Computed values

1. ordered GeSe0.8Te0.2 (C2/m), at a pressure of 2 GPa: LAK volume 24.2 A^3/atom
2. beta-AlCo, +1% (001) biaxial strain, out-of-plane dimension fixed: LDA (remark: without LO-TO splitting) highest phonon wavenumber at q = 0 (without LO–TO splitting) 339 1/cm
3. AlRuMnTa (F-43m): vdW-DF-cx volume 13.8 A^3/atom
4. PbAu2Sb2 (Cmcm): PET-MAD-S 1.6 (machine-learned potential) volume 30.6 A^3/atom
5. tetragonal PbTiO3 (P4mm), +0.8% uniaxial strain along [110]: r2SCAN hole effective mass (harmonic mean over directions) 0.519 m0, strain energy 0.484 meV/atom, uniaxial stress σ (positive in tension) 1.107 GPa
6. hcp Sn, at a pressure of 4.5 GPa: PBE (remark: doubtful) avg. Fermi velocity v_F 13.05 10⁵ m/s
7. rock-salt PbTe: r2SCAN volume 34.7 A^3/atom [experiment: volume 33.61 Å³/atom (298 K, diffraction)]
8. RuPt (P-6m2), +1.5% biaxial strain in the (11-20) plane: optB88-vdW calculated energy band gap 0.00 eV